Computed values

| compound | space group | system | method | result | experimental value |
|---|---|---|---|---|---|
| D022 TiAl₃(101) slab | - | - | r2SCAN | vacuum work function 4.38 eV | - |
| tetragonal Sc₄Rh₃Ir(101) slab | I4/mmm, No. 139 | - | r2SCAN | vacuum work function 3.59 eV | - |
| chalcopyrite ZnGeAs₂ | - | - | HSE06 | calculated smallest valence-to-conduction band separation at the same k-point 1.02 eV | band gap 1.15 eV |
| cubic Ce₂GeN₄ | Fd3̄m, No. 227 | - | r2SCAN | crystallographic density D_x 6.53 g/cm3; energy relative to the most stable decomposition products 438 meV atom⁻¹; E_coh per atom 5.10 eV per atom; DOS(E_F) 0.26 per eV per atom | - |
| tetragonal Sn₃SbAs₂ | I4/mmm, No. 139 | - | r2SCAN+rVV10, from the Fermi surface | mean plasma energy ħω_p 8.18 eV | - |
| rhombohedral Al₅SiP₄ | R3m, No. 160 | - | r2SCAN | volume per atom 21.0 Å³ per atom | - |
| Ba(IO3)2 | C2 | - | r2SCAN+rVV10 | formation energy from the elements -1.09 eV per atom | Ba(IO3)2 (C2/c): formation enthalpy -997.5 kJ/mol (298 K) |
| hexagonal VO | P6̄m2, No. 187 | - | r2SCAN+U | calculated smallest valence-to-conduction band separation at the same k-point 1.02 eV | - |
| hexagonal Ba₂C₁₂HF | P6̄m2, No. 187 | - | r2SCAN | volume per atom 11.4 Å³ per atom | - |
| Zn3Ga4P6 | C222 | - | HSE06 | formation energy from the elements -0.34 eV per atom | - |
| hexagonal BaPdCu(0001) slab | P6̄m2, No. 187 | - | LDA | vacuum work function 2.05 eV | - |
| hexagonal TiMo₂C₃ | P6₃/mmc, No. 194 | - | r2SCAN | volume per atom 10.2 Å³ per atom | - |
| tetragonal GaN | P4₂/mnm, No. 136 | - | Boltzmann equation in the hybrid HSE06 | coherence (tunnelling) conductivity normalised to total κ_L at 300 K (HSE06 + BTE) 0.11 %; κ_ph anisotropy ratio (max/min, 300 K, HSE06-BTE) 1.42; smallest principal value of the HSE06 BTE lattice thermal conductivity tensor at 300 K 141.99 W m⁻¹ K⁻¹; mean frequency-normalised phonon linewidth at 300 K from HSE06 Boltzmann transport 0.54 %; average lattice thermal conductivity at 300 K from the Boltzmann transport equation (HSE06) 162.02 W m⁻¹ K⁻¹; HSE06 mean lattice thermal conductivity κ_lat at 300 K including boundary scattering in 20 nm grains 14.2 W m⁻¹ K⁻¹ | GaN (phase not stated): thermal conductivity 2.3 W/(cm K), or 230 W/(m K) (single crystal, 298 K, freestanding, 200 um thick, steady-state four-probe) |
| SnGe4Te5 | R3m | temperature: 600, bands: hse06, carriers: electrons, doping: 19 | phonons at Γ and the response to a field (r2SCAN+rVV10) | zero-frequency dielectric constant ε(0) given to AMSET 108.9; effective PO phonon energy ħω_PO 18 meV | - |
| tetragonal GeF₄ | I4/mmm, No. 139 | temperature: 300 | r2SCAN+rVV10 | lattice thermal conductivity κ_L in the c direction at 300 K from the phonon BTE with the r2SCAN functional 1.50 W m⁻¹ K⁻¹ | - |
| orthorhombic CsHgSbTe₃ | Pbca, No. 61 | - | r2SCAN | G-modulus 9 GPa; Young's modulus 23 GPa | - |